DFT results

- CsSrH3 [Pm-3m]: r2SCAN+rVV10 energy of formation -0.5 eV/atom
- NaCl-type thallium(I) bromide: HSE06 theoretical least direct gap 2.80 eV; vs measured: TlBr (Pm-3m): smallest direct gap 3.05 eV (optical)
- OsPS [P2₁/c], temperature: 300: Boltzmann equation in PET-MAD, on a structure that the potential relaxed and DFT didn't share of the lattice thermal conductivity that is tunnelling between modes at 300 K by the Boltzmann equation in a learned potential 0.0 %, share of the heat-carrying phonons' scattering that is by four-phonon collisions at 300 K by the Boltzmann equation in a learned potential 2 %, free path beyond which half of the heat is carried at 300 K by the Boltzmann equation in a learned potential 156.9 nm
- FrLaO₂ [P6₃/mmc]: HSE06 net moment 0.0 μB/atom
- MgB2O4 [P21]: HSE06 theoretical band gap 7.9 eV
- BaSbS2F [Pc]: HSE06 theoretical least direct gap 2.27 eV, theoretical band gap with spin-orbit coupling 2.20 eV
- KNbB2O6 [Cc]: r2SCAN+rVV10 static permittivity 11
- α-sodium metavanadate: r²SCAN volume 14 Å³/atom; vs measured: NaVO3 (Cc): volume 13.74 Å³/atom (diffraction)
- HgSCN [C2/m]: r2SCAN+D4 volume 21 Å³/atom
- Mn₂FeB₄ [Immm]: GGA-PBEsol phonon-limited resistivity at 300 K along the best direction 56.63 μΩ cm, mean spin polarisation of a current that phonons alone scatter 45 %, size of the mean spin polarisation of a current that phonons alone scatter 45 %, largest spin polarisation along any direction of a current that phonons alone scatter 54 %
- NaTcO₃ [Pm3̄m]: r2SCAN, for the best-conducting or the mean polarisation energy of the lowest plasmon for the best-conducting or the mean polarisation 2.40 eV
- strontium monofluoride (SrF) [P4/nmm]: vdW-DF3-opt2 volume 27 Å³/atom
- SrMg₂Pd₂ [Pnma]: r²SCAN volume 22 Å³/atom
- trinickel phosphide (Ni₃P) [Pnma]: GGA-PBEsol density 7.99 g/cm³, states at Fermi level 0.59 per eV per atom; vs measured: Ni3P (Fe3P type, I-4): density 7.7 g/cm³ (298 K)
- SrZn₂Sn₂ [I4/mmm], wavelength: 800, thickness: 10: PBEsol, from the optical spectrum plasma energy of the free electrons 5.30 eV
- ScAlCO [R3̄m]: PBE0 theoretical band gap 1.9 eV